Calculated properties

Compound	Space group	System	measured	Method	Result
SnPb2Si3Ge6	P31m	-	-	PBEsol	V/N 25.6 Å³ per atom
hexagonal WS2	P63/mmc, No. 194	(0001) in-plane biaxial strain of +3.6%	-	PBE+D3(BJ)	E_strained − E_unstrained 39.23 meV atom⁻¹; mean in-plane normal stress in the tension-positive convention 9.576 GPa
Ga2SbAs	P3m1	-	-	PET-OMat-S (machine-learned potential)	V/N 26.9 Å³ per atom
NiBi2HfO6	R3	-	-	PBEsol0	maximum spin magnetic moment on a single atom 1.720 μ_B
cubic SnSi7	P-43m, No. 215	(001) in-plane biaxial strain of +1%	-	optB88-vdW	E_strained − E_unstrained 2.011 meV atom⁻¹; mean in-plane normal stress in the tension-positive convention 1.433 GPa
hexagonal BaVSe3	P63/mmc, No. 194	ferromagnetic (0001) planes stacked antiferromagnetically	BaVSe3 (P63/mmc): volume 24.87 Å³/atom (diffraction)	LDA	V/N 22.9 Å³ per atom
hexagonal InGaO3	P63/mmc, No. 194	P = 6 GPa	InGaO3 (P63/mmc) at ambient pressure: volume 11.42 Å³/atom (diffraction)	PET-OMat-S (machine-learned potential)	V/N 11.6 Å³ per atom
tetragonal HfMoN2	P4/mmm, No. 123	cell parameters taken from TiMoN2	-	revTPSS	electronic density of states near the Fermi level (within about 0.2 eV) 0.543 states/eV per atom; Fermi velocity averaged over the Fermi surface 5.771 10⁵ m/s
NbNiAl2	I-4m2	+1.5% biaxial strain in the (001) plane	-	PBEsol	perpendicular strain ε_⊥ along the (001) normal -1.741 %
rhombohedral Rb2EuBe2F8	R-3m, No. 166	-	-	PBE+U	magnetic moment 0.54 μ_B/atom
Sn2Ge3Te5	C2/m	+3.6% shear strain between [100] and [010]	-	MACE-MPA-0 (machine-learned potential)	E_strained − E_unstrained 6.006 meV atom⁻¹; shear stress component 1.825 GPa
monoclinic KNaCo4Se4	C2/m, No. 12	(001) in-plane biaxial strain of -1.5%	-	PBE	longest center-to-vertex distance in the Co coordination polyhedron 2.365 angstrom; perpendicular strain ε_⊥ along the (001) normal 1.023 %
GeSiO4	P21	at 4 GPa	-	PBEsol	V/N 13.5 Å³ per atom
HfSSe	-	isolated sheet, +1% in-plane biaxial strain	-	PET-MAD-S 1.6 (machine-learned potential)	E_strained − E_unstrained 2.092 meV atom⁻¹; average in-plane stress (tensile positive) 0.824 N/m
hexagonal TaSiC2	P63mc, No. 186	-	-	PET-MAD-S 1.6 (machine-learned potential)	K_0 206 GPa
cubic perovskite CsCaF3	Pm-3m	-	-	PBEsol	Poisson's ratio (Voigt–Reuss–Hill average) 0.269; speed of sound (longitudinal, polycrystalline) 4.713 km/s; v_t (polycrystal) 2.649 km/s; Debye temperature from elastic constants 333.7 K